monoclinic HfO₂ in P2₁/c, -0.75% biaxial strain in the (001) plane
functional: r2SCAN
lattice parameter a: 5.055 Å
length of lattice vector b: 5.120 Å
unit-cell edge length c: 5.305 Å
mass density: 10.32 g/cm3
average nearest-neighbor distance ⟨d_NN⟩: 2.054 Å
shortest O–X distance (X in the first shell): 2.020 Å
measured: HfO2 (P21/c): a = 5.116, b = 5.172, c = 5.295 Å (on the paper's own axes); unstrained HfO2 (monoclinic, baddeleyite type, P21/c): density = 10.108 g/cm³ (298 K, X-ray density)

ordered Ta₀.₅Nb₀.₅Co₃ in P-6m2, -2.4% biaxial strain in the (0001) plane
functional: PBEsol
lattice parameter a: 4.986 Å
unit-cell edge length c: 4.166 Å
mass density: 11.62 g/cm3
average nearest-neighbor distance ⟨d_NN⟩: 2.409 Å
shortest Nb–X distance (X in the first shell): 2.494 Å
longest Nb–X distance (X = first-shell neighbor): 2.569 Å

In₂Ni₃S₂ shandite
functional: PBE
lattice parameter a: 5.433 Å
unit-cell edge length c: 13.64 Å
mass density: 6.712 g/cm3
average nearest-neighbor distance ⟨d_NN⟩: 2.332 Å
shortest S–X distance (X in the first shell): 2.169 Å
longest S–X distance (X = first-shell neighbor): 2.169 Å
measured: a = 5.365, c = 13.541 Å (powder XRD)

Mo2S3Se in P3m1
functional: PBE+D3(BJ)
lattice parameter a: 3.179 Å
unit-cell edge length c: 12.23 Å
mass density: 5.693 g/cm3
average nearest-neighbor distance ⟨d_NN⟩: 2.421 Å
shortest Mo–X distance (X in the first shell): 2.396 Å
longest Mo–X distance (X = first-shell neighbor): 2.518 Å

SrFeCO2 in P4/mmm, -0.75% uniaxial strain along [001]
functional: PBE
lattice parameter a: 4.054 Å
unit-cell edge length c: 3.621 Å
mass density: 5.232 g/cm3
average nearest-neighbor distance ⟨d_NN⟩: 2.078 Å
shortest Sr–X distance (X in the first shell): 2.718 Å
longest Sr–X distance (X = first-shell neighbor): 2.867 Å

CuGaSSe in Pmm2, -2% biaxial strain in the (001) plane
functional: PBE
lattice parameter a: 3.780 Å
length of lattice vector b: 3.835 Å
unit-cell edge length c: 5.708 Å
mass density: 4.903 g/cm3
average nearest-neighbor distance ⟨d_NN⟩: 2.342 Å
shortest S–X distance (X in the first shell): 2.285 Å

MoTi in Cmmm, -1.6% uniaxial strain along [010]
functional: PBE
lattice parameter a: 3.193 Å
length of lattice vector b: 4.592 Å
unit-cell edge length c: 4.333 Å
mass density: 7.518 g/cm3
average nearest-neighbor distance ⟨d_NN⟩: 2.691 Å
shortest Mo–X distance (X in the first shell): 2.691 Å

C₂CrTi in R-3m, -1.2% uniaxial strain along [0001]
functional: PBEsol
lattice parameter a: 2.938 Å
unit-cell edge length c: 14.25 Å
mass density: 5.792 g/cm3
average nearest-neighbor distance ⟨d_NN⟩: 2.053 Å
shortest Ti–X distance (X in the first shell): 2.108 Å
longest Ti–X distance (X = first-shell neighbor): 2.108 Å

SnSi5Ge6 in Cm
functional: PBE
lattice parameter a: 13.37 Å
length of lattice vector b: 4.033 Å
unit-cell edge length c: 11.42 Å
mass density: 4.141 g/cm3
average nearest-neighbor distance ⟨d_NN⟩: 2.440 Å
cell angle beta (conventional cell): 115.2 degrees

ThZn₂ in P6/mmm
functional: r2SCAN
lattice parameter a: 4.513 Å
unit-cell edge length c: 3.650 Å
mass density: 9.356 g/cm3
average nearest-neighbor distance ⟨d_NN⟩: 2.798 Å
shortest Th–X distance (X in the first shell): 3.181 Å
longest Th–X distance (X = first-shell neighbor): 3.650 Å
measured: a = 4.497, c = 3.718 Å (X-ray diffraction)

VReS4 in P-6m2, at 2 GPa
functional: rev-vdW-DF2
lattice parameter a: 3.135 Å
unit-cell edge length c: 11.44 Å
mass density: 6.230 g/cm3
average nearest-neighbor distance ⟨d_NN⟩: 2.367 Å

NbS₈VW₂ in Pmm2, +0.8% biaxial strain in the (010) plane
functional: PBE+D3(BJ)
lattice parameter a: 3.216 Å
length of lattice vector b: 11.92 Å
unit-cell edge length c: 5.564 Å
mass density: 5.980 g/cm3
average nearest-neighbor distance ⟨d_NN⟩: 2.399 Å
shortest S–X distance (X in the first shell): 2.368 Å